Simulation summary

formula & space group & case & functional & remark & result & measured \\
\hline
hexagonal PdNiSi (palladium nickel silicide) & P-62m, no. 189 & -1% biaxial strain in the (11-20) plane & DFT-PBE & - & lattice constant a 6.128 Å; lattice constant c 3.467 Å; density 8.447 g/cm³; mean distance to the nearest neighbour 2.370 Å; shortest distance from Si to its first shell of neighbours 2.320 Å; longest distance from Si to its first shell of neighbours 2.578 Å & - \\
monoclinic Ir$_{2}$CoAl$_{3}$ intermetallic & C2/m, no. 12 & +2.4% uniaxial strain along [010] & DFT (r2SCAN) & - & largest spin moment on one atom 0.924 μB & - \\
rhombohedral Al$_{4}$AsSb$_{3}$ & R3m, no. 160 & +3% biaxial strain in the (0001) plane, other dimensions held & DFT-PBEsol & doubtful: the gap is so narrow that the bands may be inverted & mean electron mass 0.07 m_e & - \\
monoclinic Ni$_{3}$Cu$_{3}$Sn$_{2}$ intermetallic & Pm, no. 6 & at 3 GPa & DFT-PBE & - & density of states within about 0.2 eV of the Fermi level 0.502 states/eV per atom & - \\
rutile MnF2 & P42/mnm & - & DFT-PBE & - & volume 13.5 Å³/atom & volume 13.10 Å³/atom (diffraction) \\
L12 Ir$_{3}$Ta & Pm-3m, no. 221 & - & DFT (LDA) & - & density of states within about 0.2 eV of the Fermi level 0.356 states/eV per atom; mean Fermi velocity 6.342 10⁵ m/s & - \\
monoclinic HfZrSn$_{2}$S$_{8}$ (hafnium zirconium tin sulfide) & C2/m, no. 12 & +1% uniaxial strain along [010] & GLLB-SC & doubtful & hole mass (harmonic mean over directions) 0.525 m_e & - \\
BaHfFe2Si2 & P4mm & - & DFT-PBE & - & lattice constant a 3.961 Å; lattice constant c 7.855 Å; density 6.517 g/cm³; mean distance to the nearest neighbour 2.535 Å; shortest distance from Fe to its first shell of neighbours 2.312 Å; longest distance from Fe to its first shell of neighbours 2.801 Å & - \\
Zr4S5Se3 & - & sheet, +1.6% biaxial strain in its plane & DFT (LDA) & doubtful & mean electron mass 0.46 m_e & - \\
orthorhombic titanium monosilicide & Cmmm, no. 65 & +4.5% biaxial strain in the (010) plane & DFT-PBEsol & - & longest distance from Ti to its first shell of neighbours 2.744 Å; strain normal to the (010) plane -7.551 % & - \\
trigonal SnSi$_{5}$Ge$_{6}$ & P3m1, no. 156 & -3% biaxial strain in the (0001) plane & DFT-PBEsol & - & strain normal to the (0001) plane 1.510 % & - \\
rhombohedral Mg$_{4}$MnO$_{5}$ (magnesium manganese oxide) & R-3m, no. 166 & - & DFT-PBE & - & mean electron mass 1.65 m_e & - \\
trigonal Pb$_{3}$Si$_{5}$C$_{4}$ & P3m1, no. 156 & at 12 GPa & DFT-PBEsol & - & density of states within about 0.4 eV of the Fermi level 0.200 states/eV per atom & - \\
trigonal Ga$_{3}$P$_{2}$As & P3m1, no. 156 & +3.6% shear strain between [1-100] and [0001] & HSE06@PBE & - & calculated band gap 1.81 eV & - \\
tetragonal strontium magnesium tungstate & - & +0.8% uniaxial strain along [001] & DFT-PBEsol & - & mean electron mass 1.18 m_e & - \\
trigonal VHf$_{3}$C$_{2}$N$_{2}$ & P3m1, no. 156 & - & PET-OMAD-S (machine-learned potential) & without LO-TO splitting & top optical phonon 659 cm-1 & - \\
trigonal PbSi$_{5}$C$_{3}$Ge$_{3}$ & P3m1, no. 156 & - & PET-OMAD-S (machine-learned potential) & without LO-TO splitting & top optical phonon 759 cm-1 & - \\
trigonal PbSi$_{4}$C$_{3}$Ge$_{2}$ & P3m1, no. 156 & - & r2SCAN+rVV10 & - & density of states within about 0.2 eV of the Fermi level 0.152 states/eV per atom & - \\
monoclinic TiSc$_{2}$SiO$_{7}$ & Cm, no. 8 & +1% uniaxial strain along [100], other dimensions held & optB88-vdW & doubtful & hole mass (harmonic mean over directions) 5.046 m_e & - \\
orthorhombic GeSi$_{3}$ & Pmc2$_{1}$, no. 26 & +2.25% shear strain between [001] and [100] & GFN1-xTB (tight binding) & - & calculated band gap 0.26 eV & - \\
CuPt-ordered GaInP$_{2}$ & R3m, no. 160 & - & DFT-PBE & - & calculated band gap 0.53 eV & band gap 1.8 eV (spontaneously ordered sample, approximate value) \\
trigonal Sn$_{2}$Zr$_{2}$S$_{7}$Se & P3m1, no. 156 & at 2 GPa & r2SCAN+D3(BJ) & - & calculated smallest direct gap 1.390 eV & - \\
hexagonal Co$_{2}$MoVAs$_{4}$ (cobalt molybdenum vanadium arsenide) & P-6m2, no. 187 & - & PET-OMat-S (machine-learned potential) & - & bulk modulus 143 GPa & - \\
tetragonal cobaltous oxide & P4$_{2}$/mmc, no. 131 & on the lattice of PdO & DFT-PBEsol & - & density of states within about 0.2 eV of the Fermi level 1.996 states/eV per atom; mean Fermi velocity 0.940 10⁵ m/s; spin polarisation near the Fermi level -71.94 %; largest spin moment on one atom 1.214 μB & unstrained CoO (NaCl type): ordered moment 3.8 μB (for Co, low temperature, type 2 structure, moment 11.5 deg from [001], neutron diffraction) \\
TaWSSe3 & P3m1 & - & PBE+D3(BJ) & without LO-TO splitting & top optical phonon 398 cm-1 & - \\
In3GaP4 & P-43m & - & HSEsol & - & calculated band gap 1.61 eV & In0.75Ga0.25P (P63mc): band gap 1.6 eV (nanostructure, 10 K, photoluminescence assigned to band-to-band emission) \\
CdZn4S5 & R3m & - & DFT (r2SCAN) & - & calculated smallest direct gap 2.169 eV & CdZn4S5 (alloy, F-43m): band gap 3.25 eV (film, 190 nm, optical absorption) \\
K3W4O12 & Im-3m & - & PET-OMAD-S (machine-learned potential) & - & lowest optical phonon at the zone centre (negative if imaginary) 77.40 cm⁻¹ & - \\
trigonal MgCd$_{4}$ZnS$_{6}$ (magnesium cadmium zinc sulfide) & P3m1, no. 156 & -2.4% biaxial strain in the (10-10) plane & DFT (r2SCAN) & - & mean electron mass 0.19 m_e & - \\
vacancy-ordered double perovskite cesium chlorostannate & - & -1% biaxial strain in the (001) plane & DFT-PBE & without LO-TO splitting & top optical phonon 282 cm-1 & unstrained Cs2SnCl6 (vacancy-ordered double perovskite, Fm-3m): highest zone-centre phonon 308 cm⁻¹ (powder, Raman spectroscopy) \\
cubic FePb$_{2}$TaO$_{6}$ (iron lead tantalum oxide) & Fm-3m, no. 225 & - & PET-OMat-S (machine-learned potential) & - & volume 12.7 Å³/atom & - \\
SnTe & - & sheet & DFT-PBEsol & - & energy of formation -0.17 eV/atom & - \\